Ti3Al3C5 (P63/mmc), (0001) plane strained biaxially by +2%, remaining dimensions unchanged
functional: r²SCAN
average DOS within approximately ±0.4 eV of the Fermi level: 0.132 states/eV per atom
strain-induced change in total energy: 14.83 meV/atom
average in-plane stress (tensile positive): 10.81 GPa

SiGe (Cm)
functional: Tersoff (force field)
bulk modulus K: 86 GPa

Lu2InGaO6 (P-6m2)
functional: mBJ
computed lowest direct bandgap: 4.322 eV

Ru4Rh2CoIrAl8 (Cmmm)
functional: r²SCAN
computed energy band gap: 0.0 eV

Zn2HfSnO6 (R3)
functional: optB86b-vdW+U
remark: doubtful
hole conductivity effective mass (directional harmonic mean): 1.905 mₑ

HfZrP2Cl2, nanosheet
functional: HSE06@PBE
remark: doubtful
electron affinity: 4.2 eV

Hg2O (Pn-3m)
functional: RPBE
lowest Γ-point phonon frequency excluding acoustic modes (imaginary reported as negative): -414.3 1/cm

InVTe3 (P3m1), -1% biaxial strain in the (0001) plane
functional: PBE+D3(BJ)
net spin moment: 0.4 μ_B/atom

LiAgB2Si2 (P-3m1), external pressure of 1.5 GPa
functional: WC
computed energy band gap: 0.0 eV

Pt3Ga2Sn2 (Cm)
functional: SevenNet-l3i5 (machine-learned potential)
remark: without LO-TO splitting
highest Γ-point phonon frequency: 205 1/cm

ScInN2 (P3m1)
functional: GGA-PBE
Voigt–Reuss–Hill shear modulus: 47.92 GPa
VRH Young's modulus: 128.0 GPa
elastic stiffness constant C11: 211.4 GPa
elastic stiffness constant C12: 109.9 GPa
elastic stiffness constant C13: 93.99 GPa

1T-TaS2 (P-3m1), [1-100] axis strained uniaxially by -1%
functional: LDA
lowest Γ-point phonon frequency excluding acoustic modes (imaginary reported as negative): 231.8 1/cm

K3TaNb2O9 (P4/mmm)
functional: GGA-PBEsol
effective mass of electrons: 0.39 mₑ

Ba2Ge2S3Se3 (C2/m)
functional: HSEsol
computed energy band gap: 0.0 eV

CuF2 (Pbca), uniaxial ε_[100] = +1%, ε⊥ = 0
functional: rVV10
maximum local spin moment: 0.640 μ_B
strain-induced change in total energy: 0.436 meV/atom
tension-positive uniaxial stress: 1.089 GPa
measured: CuF2 (P21/c): ordered moment 0.75 μB (for Cu, at 1.9 K, by neutron diffraction, on a powder)

AgCuAuSn (F-43m)
functional: LDA
volume per atom: 17 Å3/atom

HgGa2S4 (Fmm2)
functional: r²SCAN
total energy with respect to the I-4-ordered phase: 17.93 meV/atom

Sc2AlN3 (P-3m1), external pressure of 3 GPa
functional: SevenNet-l3i5 (machine-learned potential)
lowest Γ-point phonon frequency excluding acoustic modes (imaginary reported as negative): 157.5 1/cm

Al3P2As (P3m1), at the lattice parameters of Ga3P2As
functional: PBE+D3(BJ)
computed lowest direct bandgap: 2.476 eV

tetragonal K2SnBr6, [100] axis strained uniaxially by +2%
functional: GGA-PBE
volume per atom: 36 Å3/atom

ScLaInAlO6 (R3)
functional: LDA
volume per atom: 11 Å3/atom

14H-SiC (P3m1), -0.8% uniaxial strain along [1-100]
functional: GGA-PBEsol
volume per atom: 10 Å3/atom
measured: unstrained SiC (P3m1): volume 10.35 Å³/atom (diffraction)

Sn2HfGeN4 (Cm), [100] axis strained uniaxially by +0.75%
functional: PET-OMat-S (machine-learned potential)
strain-induced change in total energy: 0.378 meV/atom
tension-positive uniaxial stress: 1.034 GPa

IrTe2 (Pa-3), [111] axis strained uniaxially by +3%
functional: GGA-PBE
lattice constant a: 6.568 Å
mass per unit volume: 10.50 g/cm³
average nearest-neighbor distance ⟨dNN⟩: 2.692 Å
shortest bond length from Ir to its first coordination sphere: 2.679 Å
longest Ir bond length in the first coordination shell: 2.744 Å
average Poisson strain: -0.890 %
measured: unstrained IrTe2 (P-3m1): density 10.3 g/cm³ (X-ray density); unstrained IrTe2 (Pa-3): a = 6.432 Å (powder)